Calculated properties

According to hybrid DFT (HSE06), CaPtW3O12 (R-3) has a calculated energy gap of 3.8 eV.

At the HSE06 with spin-orbit coupling level, NaLiCdSnS<sub>4</sub> (Pc, #7) shows a calculated energy gap of 3.2 eV.

According to DFT (r2SCAN), Au<sub>2</sub>SeS<sub>4</sub> (P2<sub>1</sub>/m, #11) has a calculated energy gap of 0.8 eV.

According to hybrid DFT (HSE06), KFeCrV<sub>2</sub>O<sub>8</sub>(OH) (P2<sub>1</sub>/m, #11) has a calculated energy gap of 2.4 eV.

According to r²SCAN+rVV10, GeSiS (C222, #21) has a calculated energy gap of 0.0 eV.

At the hybrid DFT (HSE06) level, Sr<sub>2</sub>Al<sub>2</sub>SiO<sub>7</sub> (P2<sub>1</sub>, #4) shows a calculated energy gap of 6.0 eV. In experiments on Sr2Al2SiO7 (tetragonal, P-421m), the optical gap is 5.72 eV (powder, host absorption edge, undoped, diffuse reflectance).

At the DFT (r2SCAN) level, Mn3CoNi2 (R32) shows a calculated energy gap of 0.0 eV.

According to r²SCANh, LiAgBeSiS4 (Pc) has a calculated energy gap of 4.0 eV.

According to r²SCAN+rVV10, Pt<sub>3</sub>S<sub>2</sub> (Pnnm, #58) has a calculated energy gap of 0.0 eV.

According to HSE06+D3, CmPS<sub>3</sub> (P2<sub>1</sub>/m, #11) has a calculated energy gap of 2.0 eV.

According to hybrid DFT (HSE06), Cr<sub>2</sub>Se<sub>2</sub>IBr (Imm2, #44) has a calculated energy gap of 1.6 eV.

According to HSE06+D3, In<sub>4</sub>Sb<sub>3</sub>As (P-43m, #215) has a calculated energy gap of 0.4 eV.

According to r²SCAN+rVV10, Cu<sub>3</sub>PdSbSe<sub>5</sub> (P4mm, #99) has a calculated energy gap of 0.0 eV.

At the r²SCAN+rVV10 level, FeAl (P4/mmm, #123) shows a calculated energy gap of 0.0 eV. Experiment gives FeAl (Pm-3m) a band gap of 0 eV (metallic, no gap).

At the DFT (r2SCAN) level, LaGaTcO<sub>5</sub> (Pbam, #55) shows a calculated energy gap of 1.8 eV.

According to hybrid DFT (HSE06), Ba2OTe (P4/nmm) has a calculated energy gap of 2.6 eV. When it is measured, the optical gap is 3.0 eV (approximate value).